Computed values

Formula	Symmetry	System	Theory	Remark	Result	expt.
MgZn2-type Os2Sc	-	-	r2SCAN meta-GGA	doubtful: the k-mesh, or the interpolation on it, may be too coarse	cell parameter a 5.166 angstrom; lattice parameter c 8.590 angstrom	a = 5.179, c = 8.484 Å (hexagonal Laves C14, MgZn2-type, 300 K, powder XRD)
shandite-type Sn2Co3S2	-	without spin polarization	DFT (PBEsol)	-	cell parameter a 5.284 angstrom; lattice parameter c 12.98 angstrom; calculated density 7.592 g/cc; nearest-neighbor distance averaged over all atoms 2.281 angstrom	Sn2Co3S2 (rhombohedral, R-3m): density 7.29 g/cm³ (123 K, calculated from X-ray cell); Sn2Co3S2 (shandite, R-3m): a = 5.375 Å (X-ray diffraction)
ReMoS4	P-6m2	-	rev-vdW-DF2	-	cell parameter a 3.171 angstrom; lattice parameter c 12.16 angstrom; calculated density 6.437 g/cc; nearest-neighbor distance averaged over all atoms 2.408 angstrom	-
YCaNa3Se4	P-43m	-	DFT (PBE)	-	cell parameter a 6.559 angstrom; calculated density 3.023 g/cc; nearest-neighbor distance averaged over all atoms 2.826 angstrom	-
Zn10SSe8Te	Cm	-	DFT (PBEsol)	-	cell parameter a 28.46 angstrom; lattice constant b 4.006 angstrom; lattice parameter c 8.008 angstrom; calculated density 5.311 g/cc; nearest-neighbor distance averaged over all atoms 2.424 angstrom; β (conventional cell) 98.09 deg	-
Pb3Sn3C4Ge2	P3m1	pressure: 3 GPa	rev-vdW-DF2	-	cell parameter a 3.844 angstrom; lattice parameter c 19.55 angstrom; calculated density 7.771 g/cc; nearest-neighbor distance averaged over all atoms 2.285 angstrom; distance from germanium to the closest atom in its first coordination shell 2.539 angstrom; maximum distance from Ge to its first-shell neighbors 2.737 angstrom	-
CoRh7Ru6	P3m1	(0001) biaxial strain, ε = +1%	DFT (PBE)	-	cell parameter a 2.742 angstrom; lattice parameter c 29.94 angstrom; calculated density 11.80 g/cc; nearest-neighbor distance averaged over all atoms 2.643 angstrom; distance from ruthenium to the closest atom in its first coordination shell 2.560 angstrom; maximum distance from Ru to its first-shell neighbors 2.742 angstrom	-
WNbS2Se2	P3m1	(0001) biaxial strain, ε = -2.4%	PBE+D3(BJ)	-	cell parameter a 3.207 angstrom; lattice parameter c 12.40 angstrom; calculated density 7.502 g/cc; nearest-neighbor distance averaged over all atoms 2.464 angstrom; distance from selenium to the closest atom in its first coordination shell 2.531 angstrom; maximum distance from Se to its first-shell neighbors 2.568 angstrom	-